Computed values

| Formula | Symmetry | Method | Volume [Å³ per atom] | lab value |
|---|---|---|---|---|
| tetragonal SiC3 | P-4m2, tetragonal | DFT (LDA) | 7.7 | - |
| cubic cadmium(II) oxide | F-43m, cubic | DFT-PBEsol | 16.1 | CdO (Fm-3m): volume 12.95 Å³/atom (diffraction) |
| Ge4STeSe2 | Pm | rVV10 | 25.8 | - |
| zinc-blende silicon carbide | - | revPBE | 10.7 | volume 10.35 Å³/atom (diffraction) |
| monoclinic Al3SbP2 | Cc, monoclinic | MACE-MPA-0+D3(BJ) (machine-learned potential) | 22.6 | - |
| cubic Al3BN4 | P-43m, cubic | DFT-PBEsol | 9.2 | - |
| monoclinic ordered In0.5Ga0.5As | Cm, monoclinic | DFT-PBEsol | 25.4 | - |
| orthorhombic TiSnS4 | Imma, orthorhombic | DFT-PBE | 22.5 | - |
| L10 NiCu | P4/mmm | PET-MAD-S 1.6 (machine-learned potential) | 10.8 | - |
| monoclinic Ba2N2C2S2ICl | Pm, monoclinic | optB88-vdW | 25.3 | - |
| tetragonal ordered Si0.75Ge0.25O2 | P-4m2, tetragonal | MACE-MPA-0 (machine-learned potential) | 18.2 | - |
| orthorhombic Cd2HgZnS2Se2 | Aem2, orthorhombic | PET-OMAD-S (machine-learned potential) | 25.0 | - |
| rhombohedral Co5Os | R32, rhombohedral | DFT-PBEsol | 10.8 | - |
| orthorhombic ZrHfTi2O8 | C222, orthorhombic | MACE-MPA-0 (machine-learned potential) | 13.2 | - |
| MgLiBi | F-43m | PET-OMat-S (machine-learned potential) | 23.5 | - |
| NaCl-type cesium hydride | - | DFT-r2SCAN | 32.5 | volume 32.40 Å³/atom (diffraction) |